1. Rh (#194): DFT (PBEsol) cell volume per atom 14 Å³/atom; vs experiment: Rh (Fm-3m): volume 13.75 Å³/atom (diffraction)
2. GdIrSi3 (I4mm): r2SCAN meta-GGA ΔH_f -0.8 eV atom⁻¹
3. 21R-SiC (R3m), +1.2% uniaxial strain along [1-100]: PET-OMAD-S+D3(BJ) (machine-learned potential) cell volume per atom 10 Å³/atom; vs experiment: unstrained SiC (P3m1): volume 10.35 Å³/atom (diffraction)
4. Cs2HgGeSe4 (#121), -1.2% uniaxial strain parallel to [110]: r2SCAN meta-GGA softest optical mode frequency at q = 0 (negative if unstable) 33.42 cm-1, relative permittivity ε_r (electronic contribution, averaged over directions) 5.096, mean long-wavelength refractive index 2.257
5. Ti3TaO (#221): HSE06 hybrid DFT cell volume per atom 14 Å³/atom
6. MgTiRhGa (F-43m): WC ΔH_f -0.5 eV atom⁻¹
7. CaLaPdAu (#38), cell parameters taken from CaLaPdCu: r2SCAN meta-GGA intrinsic resistivity at 300 K 25 μΩ cm
8. Sn2SiS2Se4 (#156): rVV10 ΔH_f -0.3 eV atom⁻¹
9. CuGaSeTe (I212121), +0.8% biaxial strain in the (100) plane: HSE06 hybrid DFT cell volume per atom 25 Å³/atom
10. Cd3HgS3Se (#6): vdW-DF3-opt2 (remark: doubtful: the gap is so narrow that the bands may be inverted) electron effective mass m* 0.04 m₀
11. ZrTiZn (#129): DFT (PBEsol) K_0 112 GPa
12. AlB2P2Sb (#156): HSE06 hybrid DFT computed E_g^dir 1.355 eV, harmonic mean of the directional hole effective masses 0.283 m₀, arithmetic mean of the Voigt and Reuss shear moduli 82.34 GPa, Young's modulus E in the Hill approximation 198.2 GPa, second-order elastic constant C11 222.6 GPa, second-order elastic constant C12 51.32 GPa
13. Nb2WMo2 (#139): r2SCAN meta-GGA electronic DOS in a window of about ±0.2 eV centered on the Fermi energy 0.518 states/eV per atom, ħω_p (directional average) 7.398 eV, ω_p (basal plane) 7.719 eV, bare c-axis plasma frequency ω_p,c 6.711 eV, direction-averaged resistivity scaling figure of merit (ρ_0λ) 7.587 10⁻¹⁶ Ω m², ρ_0λ within the basal plane 6.995 10⁻¹⁶ Ω m²
14. Zr4Fe2Pd2Bi3Sb (C2): r2SCAN meta-GGA electron effective mass m* 0.89 m₀
15. Rb2CdZrO4 (#82): r2SCAN meta-GGA ΔH_f -2.2 eV atom⁻¹
16. Ni2SnIn (#123): LDA+SOC electronic DOS in a window of about ±0.2 eV centered on the Fermi energy 0.324 states/eV per atom
17. CdZn3SeTe3 (#38): r2SCAN meta-GGA harmonic mean of the directional hole effective masses 0.246 m₀
18. Hf4PtPd (#123), uniaxial [001] strain of +2.4%, laterally clamped: TM computed E_g 0.0 eV
19. La2ScZrP4 (#10), cell parameters taken from Y2ScZrP4: HSE06 hybrid DFT computed E_g 0.0 eV
20. GaAl4P5 (#119): SCAN (remark: doubtful: it includes the strain energy of another functional's geometry) ΔH_f -0.7 eV atom⁻¹
21. Mg2SCl2 (R-3m): r2SCAN+D3(BJ) lattice parameter a 3.628 Å, c-axis length 26.26 Å, crystal density 2.522 g/cm3, mean nearest-neighbour (NN) spacing 2.510 Å
22. NbTe2Br2 (#2), (001) in-plane biaxial strain of +3%: r2SCAN+D3(BJ) cell volume per atom 31 Å³/atom
23. Sc3O (P6322): r2SCAN meta-GGA intrinsic resistivity at 300 K 106 μΩ cm
24. Ba6InGaO10 (#121), (001) in-plane biaxial strain of +3%: CHGNet 0.3.0 (machine-learned potential) energy relative to the unstrained structure 7.183 meV atom⁻¹, average in-plane stress (tensile positive) 2.002 GPa